Calculated properties

According to r2SCAN+rVV10 and r2SCAN, C<sub>4</sub>H<sub>8</sub>ClLiO<sub>2</sub> [P2<sub>1</sub>2<sub>1</sub>2<sub>1</sub>, orthorhombic] has an elastic stiffness C44 of 10.1 GPa, an elastic stiffness C55 of 10.3 GPa and an elastic stiffness C66 of 6.7 GPa.
At the r2SCAN+rVV10 and r2SCAN level, YAuTe<sub>2</sub> [Ima2, orthorhombic] shows an elastic stiffness C11 of 111 GPa, an elastic stiffness C12 of 45.1 GPa, an elastic stiffness C13 of 26.5 GPa, an elastic stiffness C22 of 107 GPa, an elastic stiffness C23 of 28.3 GPa and an elastic stiffness C33 of 64.0 GPa.
At the r2SCAN+rVV10 and r2SCAN level, ordered Sn<sub>0.5</sub>Si<sub>0.5</sub>Se<sub>2</sub> [P-42c, tetragonal] shows an elastic stiffness C11 of 48.0 GPa, an elastic stiffness C12 of 9.3 GPa, an elastic stiffness C13 of 29.7 GPa, an elastic stiffness C33 of 42.3 GPa, an elastic stiffness C44 of 27.5 GPa and an elastic stiffness C66 of 8.5 GPa.
According to DFT-r2SCAN, ZnBeSe<sub>2</sub> [Cm, monoclinic] has an elastic stiffness C46 of -2.9 GPa.
At the DFT-r2SCAN level, InPS<sub>4</sub> [I-4, tetragonal] shows an elastic stiffness C11 of 38.0 GPa, an elastic stiffness C12 of 5.1 GPa, an elastic stiffness C13 of 20.5 GPa, an elastic stiffness C33 of 34.8 GPa, an elastic stiffness C44 of 20.2 GPa and an elastic stiffness C66 of 12.3 GPa. As measured, it has a C11 of 43.8 GPa (Brillouin scattering), a C12 of 8.9 GPa (Brillouin scattering), a C13 of 23.8 GPa (Brillouin scattering), a C33 of 40.56 GPa (Brillouin scattering), a C44 of 22.8 GPa (Brillouin scattering) and a C66 of 13.6 GPa (Brillouin scattering).
At the r2SCAN+U and HSE06 level, Mg<sub>7</sub>Mn<sub>5</sub>O<sub>12</sub> [P3m1, trigonal] shows an elastic stiffness C11 of 301 GPa, an elastic stiffness C12 of 92.1 GPa, an elastic stiffness C13 of 88.0 GPa, an elastic stiffness C33 of 333 GPa, an elastic stiffness C44 of 89.4 GPa and an elastic stiffness C14 of -14.8 GPa.
At the DFT-r2SCAN level, neodymium oxytungstate [P2<sub>1</sub>2<sub>1</sub>2<sub>1</sub>, orthorhombic] shows an elastic stiffness C11 of 214 GPa, an elastic stiffness C12 of 95.6 GPa, an elastic stiffness C13 of 107 GPa, an elastic stiffness C22 of 207 GPa, an elastic stiffness C23 of 87.2 GPa and an elastic stiffness C33 of 201 GPa.
At the r2SCAN+rVV10 and r2SCAN level, PdP<sub>2</sub>S<sub>6</sub> [C2, monoclinic] shows an elastic stiffness C46 of -0.8 GPa.
At the r2SCAN+rVV10 and r2SCAN level, RbCu<sub>2</sub>TaSe<sub>4</sub> [Ama2, orthorhombic] shows an elastic stiffness C44 of 14.7 GPa, an elastic stiffness C55 of 12.0 GPa and an elastic stiffness C66 of 4.2 GPa.
According to r2SCAN+rVV10 and r2SCAN, CaSb<sub>2</sub>F<sub>12</sub> [C2, monoclinic] has an elastic stiffness C11 of 29.2 GPa, an elastic stiffness C12 of 11.3 GPa, an elastic stiffness C13 of 13.8 GPa, an elastic stiffness C22 of 29.5 GPa, an elastic stiffness C23 of 11.5 GPa and an elastic stiffness C33 of 44.7 GPa.
At the r2SCAN+rVV10 and r2SCAN level, HgCdTe2 [Cm] shows an elastic stiffness C11 of 68.3 GPa, an elastic stiffness C12 of 28.6 GPa, an elastic stiffness C13 of 32.7 GPa, an elastic stiffness C22 of 65.3 GPa, an elastic stiffness C23 of 35.9 GPa and an elastic stiffness C33 of 60.4 GPa.
According to DFT-r2SCAN, Ca5Ga6O14 [Cmc21] has an elastic stiffness C44 of 47.8 GPa, an elastic stiffness C55 of 24.5 GPa and an elastic stiffness C66 of 30.9 GPa.
According to DFT-r2SCAN, Ag<sub>2</sub>In<sub>2</sub>SiS<sub>6</sub> [Cc, monoclinic] has an elastic stiffness C11 of 69.3 GPa, an elastic stiffness C12 of 29.9 GPa, an elastic stiffness C13 of 22.0 GPa, an elastic stiffness C22 of 53.7 GPa, an elastic stiffness C23 of 26.7 GPa and an elastic stiffness C33 of 64.2 GPa.
According to r2SCAN+rVV10 and r2SCAN, YAgTeSe [P21] has an elastic stiffness C46 of -0.2 GPa.
According to DFT-r2SCAN, Ca2NbO3N [Cmc21] has an elastic stiffness C44 of 52.6 GPa, an elastic stiffness C55 of 61.4 GPa and an elastic stiffness C66 of 60.9 GPa.
According to r2SCAN+rVV10 and r2SCAN, MgZnSnSe<sub>4</sub> [I-4, tetragonal] has an elastic stiffness C11 of 50.9 GPa, an elastic stiffness C12 of 29.8 GPa, an elastic stiffness C13 of 29.9 GPa, an elastic stiffness C33 of 53.6 GPa, an elastic stiffness C44 of 28.0 GPa and an elastic stiffness C66 of 29.3 GPa.
According to r2SCAN+U and HSE06, Sr<sub>3</sub>ZrV<sub>2</sub>O<sub>9</sub> [C2, monoclinic] has an elastic stiffness C44 of 99.6 GPa, an elastic stiffness C55 of 102 GPa, an elastic stiffness C66 of 96.8 GPa, an elastic stiffness C15 of -3.6 GPa, an elastic stiffness C25 of 11.8 GPa and an elastic stiffness C35 of 3.9 GPa.
According to r2SCAN+rVV10 and r2SCAN, Sn2SeS3 [Cm] has an elastic stiffness C46 of -15.1 GPa.
According to DFT-r2SCAN, Mg<sub>2</sub>ZnO<sub>3</sub> [Cc, monoclinic] has an elastic stiffness C11 of 219 GPa, an elastic stiffness C12 of 99.8 GPa, an elastic stiffness C13 of 80.5 GPa, an elastic stiffness C22 of 219 GPa, an elastic stiffness C23 of 80.0 GPa and an elastic stiffness C33 of 240 GPa.
At the DFT-r2SCAN level, barium chlorate [Fdd2, orthorhombic] shows an elastic stiffness C11 of 48.7 GPa, an elastic stiffness C12 of 22.5 GPa, an elastic stiffness C13 of 24.7 GPa, an elastic stiffness C22 of 62.2 GPa, an elastic stiffness C23 of 26.2 GPa and an elastic stiffness C33 of 37.5 GPa.
At the DFT-r2SCAN level, monoclinic Cu<sub>2</sub>SiS<sub>3</sub> shows an elastic stiffness C11 of 140 GPa, an elastic stiffness C12 of 63.3 GPa, an elastic stiffness C13 of 51.7 GPa, an elastic stiffness C22 of 141 GPa, an elastic stiffness C23 of 52.6 GPa and an elastic stiffness C33 of 168 GPa.
At the DFT-r2SCAN level, ZnInPS [R3m, rhombohedral] shows an elastic stiffness C11 of 119 GPa, an elastic stiffness C12 of 46.7 GPa, an elastic stiffness C13 of 40.2 GPa, an elastic stiffness C33 of 131 GPa, an elastic stiffness C44 of 28.1 GPa and an elastic stiffness C14 of -10.9 GPa.
According to DFT-r2SCAN, Mg<sub>2</sub>ZnTeO<sub>6</sub> [R3, rhombohedral] has an elastic stiffness C15 of 6.5 GPa.
According to r2SCAN+rVV10 and r2SCAN, ordered AgInTe<sub>1.5</sub>S<sub>0.5</sub> [C2, monoclinic] has an elastic stiffness C44 of 18.3 GPa, an elastic stiffness C55 of 12.1 GPa, an elastic stiffness C66 of 21.4 GPa, an elastic stiffness C15 of -6.2 GPa, an elastic stiffness C25 of 1.1 GPa and an elastic stiffness C35 of 4.5 GPa.